GGA-PBE gives HfSiO₄ (F4̄3m, no. 216) (remark: without LO-TO splitting) an ω_max(Γ) of 1044 1/cm. In the lab, HfSiO4 (I41/amd) shows a highest zone-centre phonon of 1018 cm⁻¹ (Raman spectroscopy).